Calculated properties

PBE gives the AgAs2(001) surface (Pnnm) (4.5 Å film) a surface energy σ of 0.60 J/m^2.
PBE predicts that neutral Cr_{V} in TaV4Cr (F-43m) (24-atom cell, from the pure elements) has a formation energy of -0.11 eV.
HSE06@PBE gives a two-dimensional crystal of BiSbTe3 (P21/m) (1 layer) a VBM depth below vacuum of 5.29 eV.
HSE06@PBE predicts that InAlO3 (R3c) has a computed E_gap of 4.08 eV.
MACE-MPA-0 (machine-learned potential) predicts that the TiTaCoAl3(010) surface (Amm2) (5.6 Å film) has a surface energy σ of 1.82 J/m^2.
HSE06@PBE predicts that the α-cristobalite GeO2(100) surface (P41212) (5.0 Å film) has an E_vac − E_CBM of 4.35 eV.
PET-OMAD-S (machine-learned potential) predicts that the ordered W0.5Mo0.5Si2(110) surface (Cmme) (3.9 Å film) has a surface energy σ of 2.79 J/m^2.
SevenNet-l3i5 (machine-learned potential) predicts that Zn2CdMn3Te6 (P312) (remark: not the ground state) has a bulk modulus B of 46 GPa.
PBEsol gives the (110) surface of FeGa (Pm-3m) (10.2 Å film) a magnetic moment per atom of 0.68 μB/atom.
PET-OMat-S (machine-learned potential) predicts that Hg2ZnCdTe4 (I-42m) has a S-wave velocity of the polycrystalline material of 1.529 km/s and a θD from elastic constants of 155.9 K.
PBE+D3(BJ) predicts that a two-dimensional crystal of 4H-SnSe2 (2 layers) has an average nearest-neighbor distance of 2.726 Å, a separation of the outermost nuclei along the surface normal of 9.214 Å and an average layer spacing d_avg of 6.021 Å.
r2SCAN predicts that the rocksalt YSe(001) surface (Fm-3m) (17.1 Å film) has a mean density of states in a window of roughly ±0.2 eV centred on EF of 0.442 states/eV per atom.
SCAN predicts that ZrTi2TaVN5 (Imm2) has a mean density of states in a window of roughly ±0.4 eV centred on EF of 0.430 states/eV per atom, a spin polarisation of the electronic states near the Fermi level of 7.43 % and a largest local spin magnetic moment μ_spin of 1.897 μ_B.
Experiment gives bulk GeBi2Te4 (R-3m) a band gap of 0.2 eV. vdW-DF-C09 gives a sheet of GeBi2Te4 (R-3m) (1 layer) a computed E_gap of 1.07 eV.
PBEsol gives the ZrTa4C5(100) surface (C2/m) (4.6 Å film) a mean density of states in a window of roughly ±0.2 eV centred on EF of 0.583 states/eV per atom.
HSE06@PBE predicts that the Ta2O5(010) surface (Pmmn) (13.0 Å film) has a VBM depth below vacuum of 6.81 eV.
PBE+D3(BJ) predicts that NbSeTe (P-6m2) has a unit-cell parameter a of 3.496 Å and a unit-cell edge length c of 13.14 Å.
PET-OMat-S (machine-learned potential) predicts that CrAu4 (I4/m) has a mean atomic volume of 17.3 Å³ per atom.
PBEsol gives neutral V_{Bi} in Bi2O2Se (I4/mmm) (25-atom cell, from the pure elements) (remark: doubtful: it includes the strain energy of another functional's geometry) a formation energy of 4.47 eV.
PBEsol predicts that the (100) surface of BaClBr (P4/nmm) (12.3 Å film) (remark: doubtful: it includes the strain energy of another functional's geometry) has a surface energy σ of 0.29 J/m^2.
PBE+D3(BJ) gives the (11-20) surface of Ga2PAs (P3m1) (5.9 Å film) an E_vac − E_CBM of 4.48 eV.
When the (110) surface of InSb (F-43m) is measured, the ionisation energy is 4.84 eV (single crystal, (110) face, 1x1 surface). LAK gives the InSb(110) surface (11.5 Å film) a VBM depth below vacuum of 4.70 eV.
PBEsol gives a slab cut parallel to the (100) plane of MgGeO3 (about 11 Å thick (on the ordered crystal's own axes)) a VBM depth below vacuum of 6.61 eV.
PBEsol predicts that C_{N} in TiWN2 (P-6m2) (25% C) has a unit-cell parameter a of 2.866 Å, a unit-cell edge length c of 5.569 Å, a ⟨dNN⟩ (dopant site, 6-fold coordination) of 2.155 Å and a relative change in volume per atom of 1.413 %.